LDA run on ZrSiS (zirconium silicon sulfide) in P4/nmm (remark: without LO-TO splitting) finished: highest zone-center phonon = 366 cm⁻¹; vs expt.: highest zone-centre phonon 347 cm⁻¹ (tetragonal PbFCl-type, single crystal, 300 K, Raman spectroscopy)